Computed values

* GaAlSb2 (space group Pca21), (100) surface, 15.0 Å film: HSEsol calculated E_g 0.65 eV
* tetragonal Ag1 N4 Na1 Ta2 (space group I4̄): r2SCAN meta-GGA calculated E_g 1.82 eV
* TiO₂-II (1 1 0) surface (space group Pbcn), 10.5 Å thick film: HSE06 hybrid DFT calculated E_g 4.27 eV; vs experiment: TiO2 (Pbcn): optical gap 3.18 eV (nanostructure, roughly, taken as an indirect gap, at an unstated temperature, by EELS and diffuse reflectance, on a nanocrystalline powder)
* tetragonal Ge1 Ru1 Sm1 (1 0 0) surface (space group P4/nmm), 6.4 Å thick film: DFT (PBEsol) calculated E_g 0.00 eV
* orthorhombic As1 In2 P1 (1 0 0) surface (space group Pmn2₁), 10.6 Å thick film: HISS calculated E_g 1.79 eV
* tetragonal Cu3 Pt1 (1 0 0) surface (space group I4/mmm), 5.6 Å thick film: HSE06 hybrid DFT calculated E_g 0.00 eV; vs experiment: bulk Cu3 Pt1 (disordered fcc (A1), Fm-3m): band gap 0 eV (metallic, no gap)
* hexagonal Au2 Mg1 Y1 (101̄0) surface (space group P6₃/mmc), 4.0 Å thick film: DFT (PBEsol) calculated E_g 0.00 eV
* monoclinic Ba2 Bi1 O6 Sb1 (space group C2/m): HSE06 hybrid DFT calculated E_g 2.80 eV
* Mg2MnCl6 (space group C2/m), sheet, 2 layers: HISS calculated E_g 5.97 eV
* triclinic Ag5 In4 (0 1 0) surface (space group P1̄), 9.1 Å thick film: DFT-LDA calculated E_g 0.00 eV
* Ag1 S2 Y1, (001) slab, film thickness ~12 Å, plane indexed on the ordered lattice, Te replacing the outermost S atoms: HISS calculated E_g 2.77 eV
* Sn2O3 (space group R-3), sheet, 2 layers: optB86b-vdW calculated E_g 2.78 eV